CsHgSbSe3 (Cmc21), -1% biaxial strain in the (100) plane; DFT (LDA); lattice constant a: 4.246 angstrom; b: 15.09 angstrom; lattice parameter c: 10.99 angstrom; D_calc: 6.528 g cm⁻³; mean distance to the closest neighbouring atom: 2.777 angstrom; shortest Cs–neighbor distance in the first coordination shell: 3.491 angstrom
rhombohedral LiZrS2 (R3m); DFT (LDA); volume: 17 Å³/atom
In2GaAlN4 (Cm); PBE0; calculated direct gap Eg,dir: 2.324 eV
hexagonal Li2Ga (P-62m); DFT-PBE (remark: doubtful: it includes the strain energy of another functional's geometry); ΔHf: -0.2 eV per atom [experimental value: Li2Ga (Cmcm): formation enthalpy = -73.8 kJ/mol (by direct reaction calorimetry)]
orthorhombic Ru7Rh (Amm2), +1.2% shear, axes [001] and [100]; DFT-r2SCAN; density of electronic states g(E) within roughly 0.2 eV on either side of the Fermi level: 0.824 states/eV per atom; total energy per atom referenced to zero strain: 1.136 meV/atom; shear stress component: 2.251 GPa
TiMo3S6Se2, sheet, +2% biaxial strain in its plane; DFT-PBEsol (remark: doubtful); E_vac − E_CBM: 5.9 eV
BiTeCl (P63mc); PBE+D3(BJ); ΔHf: -0.6 eV per atom [experimental value: formation enthalpy = -165 kJ/mol (give or take 0.023, at 298 K, from vapour pressures)]
hexagonal Na3Sb (P63/mmc), +0.75% biaxial strain in the (0001) plane; DFT-PBEsol; volume: 29 Å³/atom [experimental value: unstrained Na3Sb (P63/mmc): volume = 29.48 Å³/atom (diffraction)]
monoclinic W3Ag (P2/m), biaxial ε∥ = +1%, (001) plane; DFT-PBE; volume: 17 Å³/atom
rhombohedral ordered Mg0.5Zn0.5Se (R3m), ε_[0001] = +3%, uniaxial; DFT-PBEsol; total energy per atom referenced to zero strain: 5.135 meV/atom; stress along the uniaxial loading direction (positive for tension): 2.346 GPa
trigonal ordered Sn0.2Si0.8C (P3m1), ε_[1-100] = +3%, uniaxial; HSE06@PBE; calculated band gap: 1.7 eV
B6N5As (R32); rev-vdW-DF2; ΔHf: -0.7 eV per atom
Ru4SiGe3 (R3), on the lattice of Co4SiGe3; SevenNet-l3i5 (machine-learned potential); G_Hill: 100.8 GPa; isotropic Young's modulus in the Voigt–Reuss–Hill (VRH) scheme: 277.7 GPa; C11: 512.5 GPa; C12: 310.2 GPa; C13: 306.0 GPa; C33: 538.4 GPa
CaPbZr2O6 (Amm2); HSE06@PBE; calculated band gap: 4.4 eV
Cu2H2OS (Pm), +1.6% biaxial strain in the (001) plane; DFT-PBEsol; calculated band gap: 0.0 eV
tetragonal Sr3HfMn2O9 (P4/mmm); CHGNet 0.3.0 (machine-learned potential) (remark: not the ground state); volume: 13 Å³/atom